Calculated properties

Zn5SSe2Te2 (R3m) by Stillinger-Weber (force field) -> elastic constant C44 29.10 GPa
Zr3PbO4F6 (Fm-3m), at 16 GPa by PET-OMAD-S (machine-learned potential) -> average volume per atom 10.7 Å³ per atom
Li2AuSn (F-43m), -2.4% biaxial strain in the (111) plane by GGA-PBEsol -> average volume per atom 16.1 Å³ per atom; vs experiment: unstrained Li2AuSn (F-43m): volume 16.68 Å³/atom (diffraction)
marcasite-type iron diphosphide (Pnnm) by GGA-PBE -> conduction-band effective mass 1.24 m_0
SnNb2HfO8 (P-4m2) by GGA-PBE -> average DOS within approximately ±0.4 eV of the Fermi level 0.199 states/eV per atom
Ge2SbGaTe5 (P3m1) by DFT-LDA -> formation energy from the elements -0.12 eV/atom
GeSi7 (P-43m), +2% uniaxial strain along [111] by HSE06@PBE -> calculated lowest direct bandgap 0.895 eV
PtAu (P-6m2), +0.75% biaxial strain in the (0001) plane by GGA-PBEsol (remark: without LO-TO splitting) -> highest optical phonon frequency at Γ 167 cm⁻¹
VLi8O6 (R-3), +1.5% isotropic strain within the (0001) plane by GGA-PBE -> magnetic moment per atom 0.07 μB/atom
ordered Ge0.875Si0.125 (R3) by DFT-LDA -> formation energy from the elements 0.12 eV/atom
Ta2O5 (Pmmn), -1.5% biaxial strain in the (010) plane by GGA-PBE -> lattice parameter along the a axis 3.812 angstrom, lattice constant b 13.28 angstrom, length of lattice vector c 3.847 angstrom, crystallographic density D_x 7.540 g/cc, mean nearest-neighbor separation 1.938 angstrom, shortest bond length from Ta to its first coordination sphere 1.916 angstrom; vs experiment: unstrained Ta2O5 (rhombic): density 8.2 g/cm³
SnHfSr2O6 (P4/m) by MACE-MPA-0 (machine-learned potential) -> formation energy from the elements -2.96 eV/atom
Zr3GeO8 (P-4m2) by GGA-PBEsol -> conduction-band effective mass 0.35 m_0
Ti2WHfO8 (Cm), +4.5% strain applied along the [010] axis by GGA-PBE -> average DOS within approximately ±0.4 eV of the Fermi level 0.320 states/eV per atom
BiLuLi2S4 (C2/m) by LAK -> formation energy from the elements -1.47 eV/atom
InCu2ScO4 (P2/m), +1% isotropic strain within the (001) plane by GGA-PBE -> lattice parameter along the a axis 5.804 angstrom, lattice constant b 3.336 angstrom, length of lattice vector c 6.059 angstrom, crystallographic density D_x 5.230 g/cc, mean nearest-neighbor separation 1.930 angstrom, shortest bond length from In to its first coordination sphere 2.207 angstrom
IrLaCa2O6 (R-3) by MACE-MPA-0 (machine-learned potential) -> lowest zone-center optical phonon frequency (negative if imaginary) 120.3 cm⁻¹
YRbOSe (Pmm2) by GGA-PBEsol -> average volume per atom 29.5 Å³ per atom
Zr3Si3N8 (P-6), on the lattice of Ge3Si3N8 by HSE06@PBE -> calculated band gap E_g 2.11 eV
Ru2CoNi (P2/m) by GGA-PBEsol -> formation energy from the elements 0.19 eV/atom
ordered In0.5Ga0.5Se (R3m) by DFT-LDA -> elastic constant C33 33.53 GPa, elastic constant C44 10.91 GPa, ν (Hill average) 0.253
SnSb2Se2Te2, sheet by DFT-LDA (remark: doubtful) -> ionization energy 4.79 eV
ordered PbHf0.5Ti0.5O3 (P4/mmm) by DFT-LDA -> formation energy from the elements -2.77 eV/atom
wurtzite AlN (P63mc) by PET-MAD-S 1.6 (machine-learned potential) -> average volume per atom 10.4 Å³ per atom; vs experiment: volume 10.43 Å³/atom (diffraction)